Computed values

Crystal, Space group, Case, Method, Remark, Result, experiment
BiCr2AgCl8, #97, -, DFT-PBEsol, not the ground state; doubtful, reciprocal of the direction-averaged inverse hole effective mass 3.339 m_0, -
ordered Cs0.5K0.5AgO2, #5, -2% biaxial strain in the (001) plane, DFT-PBEsol, -, energy difference ΔE with respect to the unstrained lattice 2.292 meV/atom; ⟨σ∥⟩ (tension positive) -0.867 GPa, -
InAl2As2Sb, Pm, on the lattice of GaAl2As2Sb, DFT-PBEsol, -, calculated band gap Eg 0.34 eV, -
Ga2Al2BP5, R3m, "+1.5% biaxial strain in the (10-10) plane, other dimensions held", DFT-r2SCAN, without LO-TO splitting, top zone-centre optical mode 689 cm^-1, -
AuCu3-type YTl3, Pm-3m, -, PET-OMAD-S (machine-learned potential), -, volume 25.5 Å³ per atom, volume 25.71 Å³/atom (diffraction)
SiO2, #72, -3.6% uniaxial strain along [100], DFT-r2SCAN, -, "energy difference ΔE with respect to the unstrained lattice 3.159 meV/atom; uniaxial stress (+ tensile, − compressive) -2.336 GPa", -
Ti3HfCN3, #221, -, DFT-PBEsol, -, D(E) averaged from about 0.2 eV below to about 0.2 eV above EF 0.339 states/eV per atom; modulus of rigidity (Hill average) 204.9 GPa; Hill-averaged Young's modulus 497.2 GPa; C11 643.7 GPa; C12 111.6 GPa; C44 171.9 GPa, -
CoBe5, #216, -, MACE-MPA-0 (machine-learned potential), -, volume 8.1 Å³ per atom, -